Computed values

GGA-PBEsol run on monoclinic Ni-Ag-Cu-Bi compound Ni₅AgCu₄Bi₂ (#8) finished: cell volume per atom = 13.5 A^3/atom
r²SCAN run on tetragonal palladium ruthenium silicide PdRuSi₂ (#99) finished: cell volume per atom = 13.6 A^3/atom
GGA-PBEsol run on δ-WN (#187) finished: cell volume per atom = 10.1 A^3/atom; vs measured: volume 10.23 Å³/atom (diffraction)
GGA-PBEsol run on orthorhombic ordered W₀.₇₅Mo₀.₂₅O₃ (#25), +1% (010) biaxial strain finished: cell volume per atom = 14.1 A^3/atom
HSE run on trigonal molybdenum cobalt nickel silicide Mo₂CoNi₂Si₄ (#156) finished: cell volume per atom = 13.7 A^3/atom
MACE-MPA-0 (machine-learned potential) run on Al7P6Sb (Cm), at 0.5 GPa finished: cell volume per atom = 21.6 A^3/atom
GGA-PBEsol run on orthorhombic tantalum germanide TaGe₂ (#62), +1% uniaxial deformation along [100] finished: cell volume per atom = 16.7 A^3/atom; vs measured: unstrained TaGe2 (P6222): volume 15.79 Å³/atom (diffraction)
GGA-PBEsol run on β-CuGaO₂ finished: cell volume per atom = 11.7 A^3/atom; vs measured: volume 11.90 Å³/atom (293 K, diffraction)
LDA run on tetragonal Sc-Ag-Al compound Sc₅Ag₄Al (#123) finished: cell volume per atom = 18.6 A^3/atom
MACE-MPA-0 (machine-learned potential) run on tetragonal sodium yttrium oxide NaYO₂ (#141) finished: cell volume per atom = 14.1 A^3/atom; vs measured: NaYO2 (C2/c): volume 13.62 Å³/atom (diffraction)
HSE06+D3 run on triclinic C₆H₁₀N₄O (#2) finished: cell volume per atom = 10.0 A^3/atom; vs measured: volume 10.34 Å³/atom (123 K, diffraction)
PET-OMat-S (machine-learned potential) run on tetragonal Cr-Pd compound CrPd₃ (#139), at a pressure of 2.5 GPa finished: cell volume per atom = 14.6 A^3/atom
PET-OMat-S (machine-learned potential) run on tetragonal indium aluminum selenide In₂AlSe₄ (#82), -0.75% (001) biaxial strain finished: cell volume per atom = 30.4 A^3/atom
MACE-MPA-0 (machine-learned potential) run on rhombohedral Eu₃HgSTe₃ (#160) finished: cell volume per atom = 31.4 A^3/atom
LDA run on CSe2 (P42/mnm), at 0.5 GPa, started as P42/mnm finished: cell volume per atom = 24.8 A^3/atom
HSE12 run on orthorhombic lanthanum yttrium bismuth telluride La₂YBiTe₂ (#44), +1.2% uniaxial deformation along [001] finished: cell volume per atom = 33.1 A^3/atom